First-principles data

formula & space group & theory & remark & net moment [μB per atom] & experimental value \\
\hline
L21 Ni$_{2}$VGa & - & revPBE+D3 & - & 0.00 & - \\
perovskite potassium nickel trifluoride & Pm-3m & B3LYP & in its own antiferromagnetic order & 0.00 & - \\
TiRh & P4/mmm & RPBE & - & 0.00 & - \\
Cr$_{2}$GaC (chromium gallium carbide) & P6$_{3}$/mmc & LAK & in its own antiferromagnetic order & 0.00 & - \\
LaTi$_{2}$Al$_{20}$ & Fd-3m & HSE06+D3 & - & 0.00 & - \\
NiSO$_{4}$·H$_{2}$O & C2/c & MS2 & in its own antiferromagnetic order & 0.00 & - \\
C15 GdFe$_{2}$ & Fd-3m & vdW-DF3-opt2 & - & 1.32 & net moment = 1.31 μB/atom (at 5 K, by SQUID magnetometry, on a polycrystal) \\
alpha-ferric oxide & R-3c & r2SCAN+U & in its own antiferromagnetic order & 0.00 & saturation moment per atom = 0.002 μB (α (hematite), in a saturating field, along perpendicular to [111], weak ferromagnetic moment of canted antiferromagnet) \\
NaCl-type ytterbium phosphide & - & r2SCAN+D3 & in its own antiferromagnetic order & 0.00 & - \\
YCo$_{3}$B$_{2}$ & P6/mmm & LAK & in its own antiferromagnetic order & 0.00 & - \\
A15 V$_{3}$Sn & - & LAK & in its own antiferromagnetic order & 0.00 & - \\
L10 iron platinum & - & r2SCAN+D4 & - & 1.77 & net moment = 1.7 μB/atom \\